HfSn3O8 (space group P2/m) by evGW0 from r2SCAN -> least direct gap by evGW0 4.14 eV
KTaSe2 (space group P63/mmc) by evGW0 from r2SCAN -> least direct gap by evGW0 1.61 eV
rhombohedral yttrium oxyfluoride (space group R-3m) by evGW0 from r2SCAN -> least direct gap by evGW0 7.93 eV; vs experimental value: band gap 7.2 eV (powder)